DFT results

When ordered Ga₀.₂₅Al₀.₇₅N in P3m1, trigonal (+1.6% [0001] uniaxial strain, lateral dimensions fixed) is calculated with r2SCAN meta-GGA, the energy difference ΔE with respect to the unstrained lattice is 3.284 meV per atom and the uniaxial stress σ (positive in tension) is 6.292 GPa.
When alpha-HMnO₂ (Pnma symmetry before optimization) is calculated with DFT (PBEsol) (remark: not the ground state), the crystal density is 4.243 g/cm^3, the mean nearest-neighbour (NN) spacing is 1.376 Å, the cell parameter a is 10.56 Å, the lattice constant b is 2.882 Å, the lattice constant c is 4.524 Å and the shortest Mn–X distance (X any atom) is 1.907 Å. Measurements on it find a density of 4140 kg/m³ (groutite, α) and a = 10.667, b = 2.871, c = 4.554 Å (diffraction, on the paper's own axes).
We ran DFT (PBEsol) on Ga₂AlN₃ in P3m1, trigonal (external pressure of 6 GPa) and found that its V/N is 10.7 A^3/atom.
When BaPd₂PAs in P4/mmm, tetragonal (+1% (001) biaxial strain) is calculated with DFT (PBE), the mean biaxial stress (tension positive) is 1.052 GPa.
We ran r2SCAN meta-GGA on antifluorite Mg₂Pb (in the Mg₂Sn lattice) and found that its lowest zone-centre optic mode frequency (negative when imaginary) is 186.3 cm-1.
We ran PET-OMAD-S (machine-learned potential) on CdGePAs in R3m, rhombohedral and found that its lowest zone-centre optic mode frequency (negative when imaginary) is 45.08 cm-1.
We ran MACE-MPA-0 (machine-learned potential) on Ba₂TiRuO₆ in C2/m, monoclinic and found that its lowest zone-centre optic mode frequency (negative when imaginary) is -250.6 cm-1.
When MoSeTe in P-6m2 is calculated with PET-MAD-S 1.6+D3(BJ) (machine-learned potential), the V/N is 22.9 A^3/atom.
We ran PBE0@PBE on HfSn₃S₈ in R3̄m, rhombohedral (+1% (0001) biaxial strain) and found that its calculated Eg^dir is 2.274 eV.
When Sb₂Se₂Te in R3̄m, rhombohedral is calculated with PBE+D3(BJ), the V/N is 27.9 A^3/atom. Experimentally, Sb2Se2Te (R3m) has a volume of 28.79 Å³/atom (diffraction).
When ordered Ga₀.₅Al₀.₅N in P3m1, trigonal (+1% (0001) biaxial strain) is calculated with DFT (PBEsol), the lowest zone-centre optic mode frequency (negative when imaginary) is 184.2 cm-1, the one-third of the trace of the high-frequency dielectric tensor is 5.173, the directionally averaged long-wavelength refractive index is 2.275 and the birefringence Δn (ne − no) is 0.029. In the lab, Ga0.5Al0.5N (alloy, P63mc) shows an electronic permittivity of 4.4 (film, in the basal plane, infrared ellipsometry).
When Ga₄N₃P in P6̄m2, hexagonal is calculated with PBEsol+D3(BJ) (remark: doubtful: it relaxed to a cell whose proportions differ from the given one's by over 8%), the V/N is 16.8 A^3/atom.